Volume: theory against experiment

Nd(C4H10O4)Cl3·6H2O (P-1). In the lab it is 9.65 Å³/atom (293 K, diffraction). Calculations give 9.37 Å³/atom with r²SCAN+D4 and 9.26 Å³/atom with r²SCAN+rVV10.

KRh2P2 (I4/mmm). Measurements give 19.59 Å³/atom (diffraction). Calculations give 18.67 Å³/atom with LDA, 20.01 Å³/atom with r²SCAN and 20.46 Å³/atom with GGA-PBE.

pseudowollastonite-type YSiO2N (C2/c). Measurements give 12.93 Å³/atom (296 K, diffraction). Calculations give 12.99 Å³/atom with r²SCAN.

fluorite-type RaF2. In the lab it is 21.52 Å³/atom (diffraction). Calculations give 21.85 Å³/atom with HSE, 21.75 Å³/atom with r²SCAN and 21.14 Å³/atom with GGA-PBEsol.

hexagonal close-packed Zn. Experiment gives 15.21 Å³/atom (diffraction). Calculations give 13.56 Å³/atom with LDA, 14.34 Å³/atom with r²SCAN and 14.14 Å³/atom with GGA-PBEsol.

Na4Al3Ge3O12I (P-43n). Experiment gives 16.79 Å³/atom (diffraction). Calculations give 16.59 Å³/atom with a learned potential, on a structure that the potential relaxed and DFT didn't, by a learned potential, on a structure that it relaxed and DFT didn't.

BaHgGeSe4 (Ama2). Experiment gives 29.65 Å³/atom (153 K, diffraction). Calculations give 31.51 Å³/atom with GGA-PBE, 30.74 Å³/atom with PET-MAD-S 1.6 (machine-learned potential) and 30.73 Å³/atom with r²SCAN.

Ce3Si2S8Br (C2/c). Experiment gives 23.59 Å³/atom (diffraction). Calculations give 24.03 Å³/atom with r²SCAN.

AgC2N2H4S (P-1). Measurements give 12.22 Å³/atom (293 K, diffraction). Calculations give 11.48 Å³/atom with r²SCAN+rVV10.

K6Tl2Sb3 (C2/c). In the lab it is 36.89 Å³/atom (diffraction). Calculations give 36.47 Å³/atom with r²SCAN+rVV10.

C17H16N2O (P1). Experiment gives 9.36 Å³/atom (293 K, diffraction). Calculations give 8.67 Å³/atom with r²SCAN+rVV10.

C2H5O6P (P21/c). Experiment gives 10.19 Å³/atom (diffraction). Calculations give 9.44 Å³/atom with r²SCAN+rVV10.